Simulation summary

MACE-MPA-0 (machine-learned potential) predicts that LaY₂RhPd₂Ge₃ (space group No. 38) has a G_Hill of 35.13 GPa, an E_VRH of 92.89 GPa, a polycrystalline Poisson's ratio ν (Hill average) of 0.322, a polycrystalline longitudinal sound velocity of 4.184 km s⁻¹, a transverse acoustic velocity vT in polycrystalline form of 2.143 km s⁻¹ and an elastic Debye temperature θD of 261.1 K. HSE06 hybrid DFT predicts that UCo4Sn (space group F-43m) has a near-Fermi-level density of states (DOS, window half-width ≈ 0.2 eV) of 0.533 states/eV per atom. GGA-PBEsol gives MgHg₂Be₂Te₅ (space group No. 160) a formation energy per atom of -0.27 eV/atom. r2SCAN meta-GGA gives NbMn8Co3 (space group P3m1) (remark: doubtful) a cell volume per atom of 13.3 Å³/atom. GGA-PBEsol gives YTaN₂O (space group No. 26) (remark: without LO-TO splitting) a highest-frequency Γ mode without LO–TO splitting of 880 cm^-1. GGA-PBEsol predicts that Pb₄Sn₂STe₅ (space group No. 156) has a second-order elastic constant C33 of 67.42 GPa, a second-order elastic constant C44 of 45.78 GPa, a polycrystalline Poisson's ratio ν (Hill average) of 0.255, a polycrystalline longitudinal sound velocity of 3.304 km s⁻¹, a transverse acoustic velocity vT in polycrystalline form of 1.895 km s⁻¹ and an elastic Debye temperature θD of 199.0 K. GGA-PBEsol gives fluorite-type PtAl₂ (space group No. 225) (+1% uniaxial strain parallel to [111]) a near-Fermi-level density of states (DOS, window half-width ≈ 0.2 eV) of 0.394 states/eV per atom, a ⟨vF⟩ of 9.933 10⁵ m/s, an E_strained − E_unstrained of 0.827 meV per atom and a longitudinal stress in uniaxial tension (+) or compression (−) of 1.433 GPa. GGA-PBEsol gives InS (space group Pnnm) (+1% uniaxial strain along [001]) (remark: doubtful: it relaxed to a cell whose proportions differ from the given one's by over 8%) a cell volume per atom of 22.9 Å³/atom. In the lab, unstrained InS (Pnnm) shows a volume of 23.29 Å³/atom (diffraction).